[r2SCAN] Pr2Rh3Ge (R-3m), (01-12) face: E_surf = 1.3 J m-2
[r2SCAN] Sr5B4TeO14 (P4/mnc): bulk modulus = 86 GPa
[r2SCAN] LaPd2O4 (I41/a), treated as non-magnetic: D_calc = 7.61 g cm⁻³, cohesive energy Ec = 5.12 eV atom⁻¹, DOS at the Fermi level = 0.735 per eV per atom
[r2SCAN+D4] Bi2Ge2S5 (P-3m1): D_calc = 5.65 g cm⁻³, ΔE vs. competing phases = 90 meV/atom
[r2SCAN] Ti5Ge4 (Pnma), aluminum interstitial defect (Al_i) (remark: with the framework broken): binding energy for single-Al insertion = -3.08 eV
[HSE06] LiCd2InTe4 (I-42m): calculated minimum vertical gap between the valence and conduction bands = 1.97 eV, calculated energy gap including spin-orbit interaction = 1.67 eV
[r2SCAN] HfZr2N4 (Pnma), neutral nitrogen monovacancy (V_N), at the N-rich extreme: formation energy E_f = 3.0 eV
[r2SCAN] Ti3ZnN (Cmcm), interstitial S (remark: with one N atom pushed out of its site, with the framework broken): binding energy for single-S insertion = 0.12 eV
[RPBE] WAl (P4/nmm), (001) face (remark: on (001), next to W): RPBE energy of H2 fragments coadsorbed on neighboring sites = 0.47 eV
[r2SCAN+rVV10] Pd2Au3In3 (P-62m): net spin moment = 0.0 μ_B/atom
[r2SCAN] Li4Zr3S8 (R-3m): modulus of rigidity = 31 GPa, E = 77 GPa
[r2SCAN] CaRu4B4 (I41/acd): D_calc = 7.81 g cm⁻³, ΔE vs. competing phases = 44 meV/atom, cohesive energy Ec = 6.15 eV atom⁻¹, DOS at the Fermi level = 0.74 per eV per atom
[r2SCAN] YCuW2O8 (P2/c): E_form = -2.5 eV atom⁻¹
[r2SCAN] Mg3TeO6 (R-3), (11-20) face: VBM depth below vacuum = 5.8 eV
[r2SCAN+rVV10] Nb3Se4S2 (C2/m): modulus of rigidity = 28 GPa, E = 70 GPa
[r2SCAN] OsSi (Pm-3m): D_calc = 14.33 g cm⁻³, ΔE vs. competing phases = 30 meV/atom, cohesive energy Ec = 6.70 eV atom⁻¹, DOS at the Fermi level = 0.13 per eV per atom; vs experimental value: density = 13.98 g/cm³ (CsCl type)
[the study of a defect (r2SCAN+rVV10, along one configuration coordinate)] Mg2HgSe3 (Cc), Cu on Hg's site: FWHM of the defect emission band at 300 K = 0.28 eV, defect Huang-Rhys factor S = 9.1
[the study of a defect (r2SCAN+rVV10, along one configuration coordinate)] ordered MgTe0.5Se0.5 (R3m), arsenic on the tellurium site (As_Te): FWHM of the defect emission band at 300 K = 0.36 eV, defect Huang-Rhys factor S = 14.0
[LDA against the same mixture relaxed again] AgBiTe (C2/m), compare: mixture: ΔE_LDA vs. competing-phase mixture = 113 meV/atom
[r2SCAN+rVV10] Ag7Sn3 (C2/m): D_calc = 9.70 g cm⁻³, ΔE vs. competing phases = 49 meV/atom, cohesive energy Ec = 3.21 eV atom⁻¹, DOS at the Fermi level = 0.29 per eV per atom
[r2SCAN+DMFT at 600 K, paramagnetic] layered perovskite Sr2MoO4, double counting: following, kelvin: 600: gap in the paramagnetic DMFT spectral function = 0.0 eV; vs experimental value: Sr2MoO4 (I4/mmm): band gap = 0 eV (a metal, no gap)
[r2SCAN+rVV10] HgMoN2 (P63/mmc), (10-16) face: E_surf = 1.7 J m-2
[r2SCAN+U] Sr4Ca3CdCo4(PO4)8 (P1): maximum magnetic moment on an individual atom = 2.58 μ_B, μ_0M_s = 0.00 T, energy of the lowest non-ferromagnetic order relative to the ferromagnetic state = -2 meV per magnetic atom
[G0W0 from r2SCAN] Na2TiBr6 (R-3): calculated electronic energy gap Eg in the G0W0 approximation = 3.50 eV